DFT results

Calculations on CsHgBiF6 [P312] with DFT (r2SCAN) yield a lattice parameter a of 6.269 Å, a cell length c of 6.140 Å, a crystallographic density D$_{x}$ of 5.217 g cm⁻³, a ⟨d$_{NN}$⟩ of 2.360 Å and a shortest nearest-neighbor distance of 2.268 Å.
Calculations on ordered Hf$_{1.5}$Zr$_{0.5}$Au$_{2}$In [Amm2] with DFT (r2SCAN) yield an isotropic aggregate V$_{S}$ of 2.136 km/s and an elastic Debye temperature θ$_{D}$ of 262.1 K.
Calculations on a thin film exposing the (0001) face of In$_{3}$Au$_{2}$ (about 13 Å thick) with DFT (PBEsol) yield an electronic DOS in a window of about ±0.2 eV centered on the Fermi energy of 0.386 states/eV per atom.
Calculations on InHf$_{4}$MgN$_{2}$ [P-6m2] with DFT (r2SCAN) yield an enthalpy of formation of -1.0 eV atom⁻¹.
With DFT (r2SCAN), we obtain for Co at the Pt position in AlPdPt$_{2}$ [P4/mbm] (1 in 16) (remark: doubtful: it includes the strain energy of another functional's geometry) an energy of substitution of 0.5 eV.
With MS0, we obtain for a neutral vacancy on the Ir sublattice in In$_{4}$Ir$_{4}$Ba$_{3}$ [I-42m] (33-atom cell) an electronic DOS in a window of about ±0.4 eV centered on the Fermi energy of 0.644 states/eV per atom.
Calculations on GaFe$_{2}$Mn [Fm-3m] with DFT-LDA (remark: not the ground state) yield a computed E$_{g}$ of 0.0 eV.
With DFT (r2SCAN), we obtain for a neutral vacancy on the Pt sublattice (12-fold site) in Pt$_{5}$CaSb [P-1] (42-atom cell) an electronic DOS in a window of about ±0.4 eV centered on the Fermi energy of 0.543 states/eV per atom.
With DFT (PBEsol), we obtain for Pb at the Ga position in B2 GaCo [Pm-3m] (1 in 16) an energy of substitution of 3.0 eV.
Calculations on Y2Pt6Al [C2/m] with DFT (PBEsol) yield a B$_{0}$ of 176 GPa.
With DFT (PBEsol), we obtain for a neutral vacancy on the F sublattice (next to 1 Ga) in GaCrAg$_{2}$F$_{8}$ [Cmmm] (24-atom cell) (remark: doubtful: the moment doesn't fit the electron count, so bands are partly filled on this k-mesh) a total spin moment m$_{s}$ of the cell of 6.258 Bohr magnetons and a maximum spin magnetic moment on a single atom of 2.479 Bohr magnetons.
With DFT (PBEsol), we obtain for a (11-20)-oriented surface of ordered InAs$_{0.4}$Sb$_{0.6}$ [R-3m] (8.2 Å film) a vacuum work function of 4.6 eV.
With DFT (r2SCAN), we obtain for a neutral O interstitial defect in Al$_{4}$Rh$_{3}$Ru [Pmmm] (32-atom cell, from the pure elements) an E$_{form}$ of 0.8 eV.
With hybrid DFT (HSE06), we obtain for ordered Cd$_{0.6}$Zn$_{0.4}$S$_{0.6}$Te$_{0.4}$ [I-4m2] a computed largest E$_{g}$ near the Fermi energy of 1.488 eV and a computed electronic gap between occupied and empty levels of 1.488 eV.
Calculations on a neutral vacancy on the Al sublattice (site 1 of 6) in ordered Sc$_{0.125}$Ga$_{0.125}$Al$_{0.75}$N [Pm] (32-atom cell) with DFT (r2SCAN) (remark: doubtful: the cell, or its vacuum, may be too small for this result) yield a mean outward NN displacement Δr around the defect of 0.432 Å and a largest atomic shift in the host crystal of 0.807 Å.
With MACE-MPA-0 (machine-learned potential), we obtain for Cu$_{3}$CoMo$_{4}$Nb$_{4}$Ti$_{4}$ [P-43m] an isotropic aggregate V$_{S}$ of 2.589 km/s and an elastic Debye temperature θ$_{D}$ of 348.7 K.
Calculations on VTi$_{10}$Sb$_{5}$ [C2] with DFT (r2SCAN) yield a lattice parameter a of 11.74 Å, a b lattice parameter of 10.49 Å and a cell length c of 5.283 Å.
Calculations on a (110)-oriented surface of AlZnTi$_{2}$ [P4/mmm] (9.9 Å film) with DFT-LDA yield a vacuum work function of 3.7 eV.
With hybrid DFT (HSE06), we obtain for a (110)-oriented surface of Pt$_{2}$Mo [Immm] (11.3 Å film) (remark: doubtful: it includes the strain energy of another functional's geometry) an E$_{surf}$ of 2.3 J/m².
Calculations on a neutral B interstitial defect in SnAlCu$_{14}$ [Amm2] (48-atom cell, from the pure elements) with PET-OMat-S (machine-learned potential) yield an E$_{form}$ of 1.6 eV.
Calculations on a neutral Ge-on-Zn antisite in ZnGeN2 [R3m] (28-atom cell) with PBEsol+D3 yield a computed electronic gap between occupied and empty levels of 0.000 eV.
Calculations on a neutral vacancy on the Cs sublattice (7-fold site) in Cs$_{2}$AsTe$_{3}$ [P2$_{1}$/c] (24-atom cell, from the pure elements) with DFT (PBEsol) yield an E$_{form}$ of 2.8 eV.
With hybrid DFT (HSE06), we obtain for NiMoSrP$_{2}$ [I-4m2] (remark: doubtful: a missing or small moment may come from starting with too little spin, or none) an electronic DOS in a window of about ±0.2 eV centered on the Fermi energy of 0.304 states/eV per atom.
Calculations on a (11-20) film of IrRhNi2Al4 (about 8 Å thick ({110} on the underlying cubic axes), with Co for the outermost Al) with hybrid DFT (HSE06) yield a net magnetization of 0.8 μB/atom.
With PBE0-1/3, we obtain for Sb at the Mg position (site 1 of 2) in ordered Mg$_{0.25}$Cd$_{0.75}$S$_{0.375}$Se$_{0.625}$ [Cm] (1 in 4) a computed largest E$_{g}$ near the Fermi energy of 1.598 eV, a computed electronic gap between occupied and empty levels of 1.598 eV, a total spin moment m$_{s}$ of the cell of 1 Bohr magnetons and a maximum spin magnetic moment on a single atom of 0.372 Bohr magnetons.
With PET-OMat-S (machine-learned potential), we obtain for Ru substituting for Rh in Rh [Fm-3m] (1 in 27) an energy of substitution of 0.0 eV.
Calculations on a (001)-oriented surface of Sn$_{2}$MgNa$_{6}$ [C2/m] (9.2 Å film) with SOGGA (remark: doubtful: it includes the strain energy of another functional's geometry) yield an E$_{surf}$ of 0.3 J/m².
Calculations on SnVBaF$_{6}$ [P1] with HISS yield a computed largest E$_{g}$ near the Fermi energy of 3.453 eV, a computed electronic gap between occupied and empty levels of 3.453 eV and a maximum spin magnetic moment on a single atom of 2.376 Bohr magnetons.
Calculations on NbAgCs$_{2}$S$_{4}$ [Fddd] with hybrid DFT (HSE06) yield an atomic volume of 34 A^3/atom. As measured, it has a volume of 32.21 Å³/atom (diffraction).
Calculations on S substituting for O (3-fold site) in orthorhombic CuGeO3 [Pmma] (1 in 18) with r²SCAN+D3(BJ) (remark: not the ground state) yield a lattice parameter a of 8.311 Å, a b lattice parameter of 2.957 Å, a cell length c of 4.930 Å, an average nearest-neighbor distance at the 3-coordinate dopant site of 2.224 Å and a ΔV$_{atom}$/V$_{atom}$ of 3.174 %.
Calculations on As at the Se position (site 2 of 2) in SnCdCu$_{2}$SSe$_{3}$ [Cm] (1 in 12) with hybrid DFT (HSE06) (remark: doubtful: it includes the strain energy of another functional's geometry) yield an energy of substitution of 1.7 eV.
Calculations on a neutral vacancy on the P sublattice (next to 3 Fe and 6 Mn) in hexagonal FeMnP (27-atom cell) with DFT (PBEsol) yield an electronic DOS in a window of about ±0.4 eV centered on the Fermi energy of 0.828 states/eV per atom, an electron spin polarization in an energy window around E$_{F}$ of -5.38 %, a total spin moment m$_{s}$ of the cell of 36.99 Bohr magnetons and a maximum spin magnetic moment on a single atom of 2.857 Bohr magnetons.